With r2SCAN, we obtain for UHgO4 (space group Cmmm, no. 65) a net magnetization of 0.00 μ_B/atom.
Calculations on Co2KAs2 (space group I4/mmm, no. 139) with PBEsol yield a phonon-limited resistivity along the most conductive direction at room temperature of 17.40 μΩ·cm, an electrical resistivity anisotropy ratio (max/min) of 4.61, a phonon-limited electrical resistivity at 77 K from the Ziman formula of 3.67 μΩ·cm, a temperature coefficient of resistivity (TCR) due to electron-phonon scattering at room temperature of 0.36 % per K, a Drude relaxation time at room temperature of 20.6 fs and an unscreened plasma energy ħω_p calculated with the PBEsol functional of 3.18 eV.
With HSE06+D3, we obtain for InBiBa2Se5 (space group Cmc21, no. 36) an enthalpy of formation of -1.44 eV atom⁻¹.
With r2SCAN, we obtain for hafnyl fluoride (space group P3121, no. 152) an atomic volume of 16.7 Å3/atom.
With HSE06, we obtain for CeNF (space group P4/nmm, no. 129) a calculated minimum direct band gap of 2.58 eV.
With r2SCAN, we obtain for brenkite (Ca2CO3F2) an atomic volume of 11.7 Å3/atom. Experiment gives it a volume of 11.82 Å³/atom (diffraction).
Calculations on Bi2SnCs2 (space group Ibam, no. 72) with r2SCAN+rVV10 yield an atomic volume of 48.8 Å3/atom.
Calculations on CsPb2ClF4 (space group R-3m) with HSE06 yield a calculated minimum direct band gap of 4.59 eV.
With r2SCAN, we obtain for BePt (space group Pm-3m, no. 221) an enthalpy of formation of -0.77 eV atom⁻¹.
With rev-vdW-DF2, we obtain for alpha-hafnium nitride iodide a mass density of 7.41 g/cm³ and a formation energy ΔE_cp relative to the most competing phases of -107 meV/atom.
With r2SCAN, we obtain for Bi2GeO5 (space group Cmc21, no. 36) a net magnetization of 0.00 μ_B/atom.
With r2SCAN, we obtain for perovskite lanthanum scandium oxide an optical dielectric constant of 4.63, a minimum optical phonon frequency at q = 0 of 92 cm-1, a max. Gamma-point phonon frequency (incl. LO/TO splitting) of 669 cm-1, a lowest IR-active phonon frequency of 105 cm-1 and a zero-frequency birefringence of 0.20.
Calculations on copper vanadium selenide (space group P-43m, no. 215) with HSE06 yield a calculated minimum direct band gap of 2.03 eV.
With r2SCAN+rVV10, we obtain for Na2Li2Cu4S5 (space group R-3m) an atomic volume of 16.6 Å3/atom.
With r2SCAN+rVV10, we obtain for BiBa3Br3 (space group Pm-3m, no. 221) a DOS effective mass of electrons m_de of 1.21 m0, an electron effective mass in the lightest direction of 0.49 m0, a maximum directional electron effective mass of 0.49 m0, an energy separation to the next conduction band at the CBM of 0.00 eV, a m*_DOS,h of 0.81 m0 and a m_h* along the lightest direction of 0.37 m0.
Calculations on BiRhLi (space group F-43m, no. 216) with r2SCAN yield a mass density of 8.79 g/cm³, a cohesive energy per atom of 3.35 eV atom⁻¹ and a DOS at the Fermi level of 0.611 per eV per atom.